PBE gives Ba2VRuO6 (barium vanadium ruthenium oxide) in P4/mmm, #123 (remark: doubtful) a DOS spin polarization near E_F of -3.77 %.
PW91 gives β-CuAlO2 (remark: doubtful) a m_h* (harmonic average over directions) of 5.760 mₑ. In experiments on CuAlO2 (delafossite 3R, R-3m), the hole mass is 0.9 m_e (single crystal, in the basal plane, 300 K, ARPES).
HSE06 gives Sc2InGaO6 in Cm (+1.5% uniaxial strain along [010]) a theoretical minimum direct energy gap of 4.600 eV.
EAM (force field) gives intermetallic TiCuAl2 in R3m, #160 a lowest Γ-point phonon frequency excluding acoustic modes (imaginary reported as negative) of 85.61 cm⁻¹.
PBE predicts that CdZnTe2 (cadmium zinc telluride) in I-42d, #122 has a stiffness matrix element C33 of 53.31 GPa, a stiffness matrix element C44 of 23.44 GPa, a Poisson's ratio (Voigt–Reuss–Hill average) of 0.309, a polycrystalline longitudinal sound velocity of 3.378 km s⁻¹, a transverse wave speed c_T in a polycrystalline solid of 1.776 km s⁻¹ and a Debye temperature (elastic) of 185.0 K.
PBE+D3(BJ) gives InGaS2 (indium gallium sulfide) in P-6m2, #187 (at 2 GPa) a lattice parameter a of 3.684 angstrom, a c-axis length of 15.39 angstrom, a crystallographic density D_x of 4.563 g/cm3, an avg. NN distance r_NN of 2.424 angstrom, a shortest S–X distance (X in the first shell) of 2.362 angstrom and a longest center-to-vertex distance in the S coordination polyhedron of 2.485 angstrom.
PET-MAD-S 1.6 (machine-learned potential) gives HfGe3O8 in Cmmm, #65 (-3.6% biaxial strain in the (001) plane) an E_strained − E_unstrained of 34.69 meV/atom and a direction-averaged in-plane stress σ_ip (positive for tension) of -16.14 GPa.
rVV10 gives BiPbAsI2 in P-6m2 a ΔE_f of -0.26 eV per atom.
LDA predicts that TaTiN2 (tantalum titanium nitride) in P4/mmm, #123 (+1.6% biaxial strain in the (001) plane) has a density of states N(E) averaged over approximately E_F ± 0.2 eV of 0.427 states/eV per atom, a mean magnitude of the group velocity on the Fermi surface of 8.596 10⁵ m/s and a direction-averaged in-plane stress σ_ip (positive for tension) of 12.62 GPa.
GFN1-xTB (tight binding) predicts that In5Al2N7 (indium aluminum nitride) in C2, #5 (+1.6% biaxial strain in the (001) plane, other dimensions held) has an E_strained − E_unstrained of 4.483 meV/atom and a direction-averaged in-plane stress σ_ip (positive for tension) of 2.744 GPa.
PBE+U predicts that Cr2PtO5 in Cmcm has a lattice parameter a of 3.982 angstrom, a lattice parameter b of 9.703 angstrom and a c-axis length of 9.965 angstrom.
r2SCAN predicts that an atomically thin sheet of In3GaSe3S (-1.5% biaxial strain in its plane) has an avg. NN distance r_NN of 2.527 angstrom, an out-of-plane distance between the outermost atoms of 5.418 angstrom, a shortest In–X distance (X in the first shell) of 2.555 angstrom and a longest center-to-vertex distance in the In coordination polyhedron of 2.771 angstrom.
PBE gives WTiO4 (tungsten titanium oxide) in Cmmm, #65 (remark: doubtful: it includes the strain energy of another functional's geometry) a ΔE_f of -2.39 eV per atom.
PBE gives an atomically thin sheet of As2Se3 an avg. NN distance r_NN of 2.520 angstrom, an out-of-plane distance between the outermost atoms of 5.783 angstrom, a lattice parameter a of 3.776 angstrom, a lattice parameter b of 9.711 angstrom and an average distance from the As site to its first coordination shell of 2.647 angstrom.
PBE predicts that rhombohedral BiFeO3 in R3c, #161 (at 10 GPa) has a maximum spin magnetic moment on a single atom of 3.599 μ_B. In experiments on BiFeO3 (rhombohedrally distorted perovskite, R3c) at ambient pressure, the ordered moment is 4.11 μB (single crystal, for Fe).
rev-vdW-DF2 predicts that ZnSnO2 (zinc tin oxide) in P4mm, #99 (at 2 GPa) has a lowest Γ-point phonon frequency excluding acoustic modes (imaginary reported as negative) of 146.6 cm⁻¹.
PBE predicts that TiN (titanium nitride) (-1.5% uniaxial strain along [001]) has a lowest Γ-point phonon frequency excluding acoustic modes (imaginary reported as negative) of 496.5 cm⁻¹.
PBE gives Ba2AuAlCl8 (barium gold aluminum chloride) in P4mm, #99 a density of states N(E) averaged over approximately E_F ± 0.4 eV of 0.099 states/eV per atom.
r2SCAN predicts that HfNbTi2O8 (hafnium niobium titanium oxide) in Pmmm, #47 (-1% biaxial strain in the (001) plane) has a density of states N(E) averaged over approximately E_F ± 0.4 eV of 0.359 states/eV per atom, an E_strained − E_unstrained of 4.348 meV/atom and a direction-averaged in-plane stress σ_ip (positive for tension) of -5.971 GPa.
PBEsol predicts that TlKAs2F12 in P-1, #2 has an isotropic shear modulus μ (Hill approximation) of 6.09 GPa, a polycrystalline Young's modulus (Hill) of 15.74 GPa, a Poisson's ratio (Voigt–Reuss–Hill average) of 0.291, a polycrystalline longitudinal sound velocity of 2.206 km s⁻¹ and a transverse wave speed c_T in a polycrystalline solid of 1.197 km s⁻¹.
PBE gives Ti2HfCN2 in Immm, #71 (at 8 GPa) a longest center-to-vertex distance in the Ti coordination polyhedron of 2.195 angstrom and a volumetric change of -2.891 %.
PBE gives R8 Ge (+2.4% biaxial strain in the (0001) plane) an E_strained − E_unstrained of 9.323 meV/atom and a direction-averaged in-plane stress σ_ip (positive for tension) of 2.783 GPa.
r2SCAN gives InAs in P63/mmc (remark: without LO-TO splitting) a highest optical phonon frequency at Γ of 149 cm⁻¹. In the lab, InAs (zinc blende, F-43m) shows a highest zone-centre phonon of 218.7 cm⁻¹ (300 K, micro-Raman backscattering).
PBEsol predicts that an atomically thin sheet of WSSe (+0.8% biaxial strain in its plane) (remark: doubtful) has a CBM depth below vacuum of 3.61 eV.